Computed values

ZrAuCsF6 (space group C2); BEEF-vdW (remark: doubtful: it relaxed to a cell whose proportions differ from the given one's by over 8%); theoretical band gap 1.93 eV
tetragonal strontium hafnium oxide (space group I4/mcm), +3% biaxial strain in the (001) plane; rMS-RPBEl; theoretical band gap 4.12 eV; vs experiment: unstrained SrHfO3 (cubic perovskite, Pm-3m): band gap 6.1 eV
zinc-blende CdTe (space group F-43m), +1.5% uniaxial strain along [110]; DFT (r2SCAN) (remark: without LO-TO splitting); highest zone-center phonon 136 cm⁻¹; vs experiment: unstrained CdTe (F-43m): highest zone-centre phonon 141 cm⁻¹ (Raman scattering)
Hg2SnPbAs4 (space group I-42m); DFT (LDA) (remark: without LO-TO splitting); highest zone-center phonon 215 cm⁻¹
Al4P2AsSb (space group Pmm2), at 1 GPa; hybrid DFT (HSE06); theoretical smallest direct gap 1.304 eV
AlHgSF (space group P3m1); r2SCAN+D3(BJ) (remark: doubtful); electron effective mass 0.42 electron masses
V2TiCaO8 (space group I-4m2); DFT-PBEsol; elastic Debye temperature 488.3 K
Nb2TiN3 (space group Cm); DFT-PBEsol; longitudinal speed of sound in a polycrystal 8.883 km/s; transverse speed of sound in a polycrystal 5.232 km/s; elastic Debye temperature 794.1 K
Nb3Mo5 (space group Cmmm); DFT-PBEsol; elastic Debye temperature 416.1 K
delafossite CuAlO2 (space group R-3m), -1% uniaxial strain along [0001]; AM05; volume 9.9 Å³ per atom; vs experiment: unstrained CuAlO2 (R-3m): volume 10.04 Å³/atom (diffraction)
Ga5In2Sb7 (space group R3m); DFT (r2SCAN); shear modulus (Hill average) 28.93 GPa; Young's modulus (Hill average) 72.53 GPa; elastic constant C11 90.87 GPa; elastic constant C12 29.66 GPa; elastic constant C13 25.06 GPa; elastic constant C33 100.5 GPa
TaHfAsP (space group P63mc); DFT (r2SCAN); density 10.88 g/cm³; mean distance to the nearest neighbour 2.542 Å; lattice constant a 3.687 Å; lattice constant c 12.07 Å; mean distance from the Ta site to its 6 nearest neighbours 2.588 Å
Zn6PdCa (space group P4/mmm); DFT (LDA); density of states within about 0.2 eV of the Fermi level 0.442 states/eV per atom
BNT (NaBiTi2O6) (space group Imm2); hybrid DFT (HSE06) (remark: doubtful: this method may have relaxed the cell to another structure than the given one); theoretical band gap 4.12 eV; vs experiment: Bi0.5Na0.5TiO3 (rhombohedral perovskite, R3c): band gap 3.3 eV
VYB4 (space group P6/mmm); SCAN; density of states within about 0.2 eV of the Fermi level 0.202 states/eV per atom
SnGe3SeTe3 (space group Pm); HISS; theoretical band gap 0.80 eV
Lu2Se3 (space group C2/c); r2SCAN+SOC; volume 26.9 Å³ per atom
CsLaS2 (space group R3m); hybrid DFT (HSE06); theoretical band gap 3.43 eV
PtFe4Cr (space group F-43m); DFT-PBEsol (remark: doubtful); lowest optical phonon at the zone centre (negative if imaginary) 137.2 cm⁻¹
Ta2WN3 (space group P-62c), on the lattice of Ta2NbN3; hybrid DFT (HSE06); density of states within about 0.4 eV of the Fermi level 0.296 states/eV per atom
InAlP2 (space group P3m1), -2.25% uniaxial strain along [0001]; DFT (r2SCAN); energy relative to the unstrained cell 5.503 meV/atom; uniaxial stress, positive in tension -3.382 GPa
ZrTi3C4 (space group Pm-3m); WC; formation energy -0.85 eV per atom
CdNa2OTe (space group P4/mmm); GW (G0W0 from r2SCAN) (remark: doubtful); theoretical smallest direct gap 0.795 eV; median energy of the optical transitions 4.979 eV
In5AlAs3Bi3 (space group P3m1), on the lattice of In5AlAs3Sb3; PET-MAD-S 1.6 (machine-learned potential) (remark: without LO-TO splitting); highest zone-center phonon 352 cm⁻¹
Rh2LuCa (space group P4/mmm); DFT (r2SCAN); density 9.140 g/cm³; mean distance to the nearest neighbour 2.878 Å; lattice constant a 3.343 Å; lattice constant c 6.841 Å; mean distance from the Lu site to its 8 nearest neighbours 2.837 Å
MgAlInS4 (space group P222); QSGW; theoretical band gap 4.02 eV
PbPt2Sc (space group Fm-3m); SevenNet-l3i5 (machine-learned potential); elastic constant C11 126.0 GPa; elastic constant C12 130.0 GPa; elastic constant C44 21.15 GPa
Cu2Sb-type MnAlGe (space group P4/nmm), +1% uniaxial strain along [001]; DFT (r2SCAN); lowest optical phonon at the zone centre (negative if imaginary) 122.0 cm⁻¹
SnSeTe (space group P-3m1), -3% biaxial strain in the (0001) plane; HISS; theoretical band gap 0.00 eV
In2PdNi (space group P4/mmm), +2.25% shear strain between [001] and [100]; rev-vdW-DF2; density of states within about 0.2 eV of the Fermi level 0.414 states/eV per atom; mean Fermi velocity 7.721 10⁵ m/s; energy relative to the unstrained cell 1.358 meV/atom; shear stress 1.201 GPa
Co2NiZnN (space group P4/mmm); r2SCAN+SOC; magnetic moment 0.61 μB per atom
AlZnAsS (space group R3m); MGGAC; hole mass (harmonic mean over directions) 0.367 m_e